First-principles data

Within DFT (LDA), monoclinic InScAl2O6 (010) [P21/c, #14] (slab thickness = 7.7 Å) is found to have a computed band gap of 2.33 eV. The (0001) surface of β-Si3N4 [P63/m] (7.3 Å film) was studied in HSE06@PBE, where its computed band gap equals 3.35 eV. Measurements on bulk Si3N4 (cubic spinel, Fd-3m) find a band gap of 4.8 eV (powder, soft X-ray absorption and emission spectroscopy). Within HSE03, a sheet of monoclinic CrCl3 (2-layer) is found to have a computed band gap of 3.62 eV. Experimentally, CrCl3 (C2/m) has a band gap of 2.68 eV (film, 1 layer, 4.3 K, scanning tunnelling spectroscopy). Within PBE+D3(BJ), trigonal ordered Sn0.25Si0.75C (11-20) [P3m1, #156] (slab thickness = 8.0 Å) is found to have a computed band gap of 0.55 eV.